Calculated properties

According to LDA, L12 Pd₃Sn (No. 221) (biaxially strained by -1.5% in the (111) plane) (remark: without LO-TO splitting) has a top optical phonon of 232 cm-1.

According to HSE06, ZrTi₂GeO₈ (No. 65) has a calculated smallest direct gap of 3.584 eV.

At the vdW-DF3-opt1 level, BaMgSeS (No. 25) shows an energy of formation of -1.81 eV/atom.

At the PBEsol+U level, NiSnF₆ (No. 148) (pressure: 5 GPa) shows a largest spin moment on one atom of 1.788 μB.

At the PET-OMAD-S (machine-learned potential) level, ScZrN (P3m1) shows a lowest optical phonon at the zone centre (negative if imaginary) of 191.2 cm⁻¹.

At the HSE06 level, LiLu₂RuO₆ (No. 14) (uniaxial [010] strain of -2.4%) shows a longest distance from Lu to its first shell of neighbours of 2.912 Å and a mean transverse strain of 1.182 %.

At the PET-OMAD-S (machine-learned potential) level, RuZr (No. 166) shows a volume of 16.8 Å³/atom. Experimentally, RuZr (Pm-3m) has a volume of 17.16 Å³/atom (diffraction).

According to WC, Ba₂HFCl₂ (No. 115) has a mean electron mass of 0.57 m_e.

According to LAK, CdRuNiPb (F-43m) has a volume of 17.8 Å³/atom.

At the PBEsol level, BiCu₂Sn₄ (No. 166) shows a shear modulus (Hill average) of 16.51 GPa, a Young's modulus (Hill average) of 45.81 GPa, an elastic constant C11 of 85.66 GPa, an elastic constant C12 of 52.29 GPa, an elastic constant C13 of 61.68 GPa and an elastic constant C33 of 90.74 GPa.

At the r²SCAN level, NiPtH6 (R-3) shows a volume of 7.5 Å³/atom.

At the r²SCAN level, ZrCu₂Pb₂ (No. 139) (cell parameters taken from ZrCu₂Ge₂) shows a mean distance to the nearest neighbour of 2.482 Å and a mean distance from the Pb site to its 5 nearest neighbours of 2.390 Å.

According to PBEsol, LuInP₂O₈ (No. 119) has a mean electron mass of 0.48 m_e.

At the PBEsol level, ZrSnO₄ (No. 109) shows a lowest optical phonon at the zone centre (negative if imaginary) of 61.16 cm⁻¹.

At the PBEsol level, ZrHf2SSe5 (P3m1) (on the lattice of ZrPt2SSe5) shows a density of states within about 0.2 eV of the Fermi level of 0.137 states/eV per atom.

According to PBEsol, Sc₃Ru₃Ge₂Si (No. 189) has a phonon-limited resistivity at 300 K of 72.5 μΩ cm.

According to HSE06, Ti2Ge (I4/mmm) has a density of states within about 0.2 eV of the Fermi level of 0.438 states/eV per atom and a mean Fermi velocity of 2.704 10⁵ m/s.

At the r2SCAN+SOC level, CMo2 (P-3m1) shows a density of states within about 0.2 eV of the Fermi level of 0.472 states/eV per atom.

At the PBEsol level, Cd₃SbBrCl₂ (No. 6) shows a longitudinal speed of sound in a polycrystal of 2.241 km/s, a transverse speed of sound in a polycrystal of 1.205 km/s and an elastic Debye temperature of 124.8 K.

At the r²SCAN level, Li₅PS (No. 123) (uniaxial [001] strain of -0.8%) shows an energy relative to the unstrained cell of 0.178 meV/atom and a uniaxial stress, positive in tension of -0.503 GPa.

At the r²SCAN level, Zn2SnO4 (I-42m) shows a volume of 14.3 Å³/atom.

According to PBEsol, K2Li2SnTe4 (Fmm2) (+3.6% biaxial strain in the (001) plane) (remark: without LO-TO splitting) has a top optical phonon of 349 cm-1.

According to r²SCAN, CsBrF2 (Pnnm) (+0.5% biaxial strain in the (010) plane) has a lattice constant a of 5.901 Å, a lattice constant b of 7.669 Å, a lattice constant c of 4.943 Å, a density of 3.724 g/cm³, a mean distance to the nearest neighbour of 2.248 Å and a shortest distance from F to its first shell of neighbours of 1.973 Å.

At the PET-OMat-S (machine-learned potential) level, Ag2ZnIn2Se4S (Cm) shows an energy of formation of -0.48 eV/atom.